Crystal  Space group  System  experimental value  Theory  Remark  Result
AlB2PAs2  Imm2  -  -  WC  -  reciprocal of the direction-averaged inverse hole effective mass 0.264 m0
α-arsenic telluride  C2/m  -  volume 28.25 Å³/atom (diffraction)  SCAN+rVV10  -  atomic volume 29 Å³/atom
VHf2MoC4  Pmmm  -  -  r2SCAN  -  ρ 10.37 g cm⁻³; average nearest-neighbor distance 2.209 Å; a-axis length 3.155 Å; unit-cell edge length b 4.432 Å; lattice constant c 6.323 Å; ⟨d_NN⟩ (Mo site, 6-fold coordination) 2.251 Å
PdNi2Ga  P4/mmm  -  -  AM05  -  D(E) averaged from about 0.2 eV below to about 0.2 eV above E_F 0.959 states/eV per atom; mean Fermi speed 2.508 10⁵ m/s; spin polarisation in the vicinity of the Fermi level -38.17 %; max. atomic spin moment m_s 0.322 Bohr magnetons
Ba2Bi2O2Te3  C2/m  -  -  SevenNet-0 (machine-learned potential)  -  atomic volume 31 Å³/atom
InScCu2O2Te2  P4mm  at a pressure of 15 GPa  -  PBEsol  -  lowest q = 0 optical phonon frequency ν_opt (minus sign if imaginary) 85.22 cm-1
TiNi2Pb  Fm-3m  -  -  PBEsol  -  c44 48.85 GPa; Poisson's ratio (Voigt–Reuss–Hill average) 0.430
Ba2Sr2P2O  I4/mmm  -  -  AM05  -  m_e* 0.21 m0
In2Al5As6P  R3m  -  -  PBEsol  -  atomic volume 24 Å³/atom
chalcopyrite CdGeP2  I-42d  -1% biaxial strain in the (001) plane  unstrained CdGeP2 (I-42d): volume 22.15 Å³/atom (diffraction)  LDA  -  atomic volume 22 Å³/atom
Lu5TlWO12  P1  -  -  r2SCAN  -  lowest q = 0 optical phonon frequency ν_opt (minus sign if imaginary) 70.18 cm-1; ε_∞ (isotropic average) 4.611; static refractive index n(0) averaged over directions 2.147
FeGa2Te4  P-42m  -  -  r2SCAN  not the ground state  atomic volume 31 Å³/atom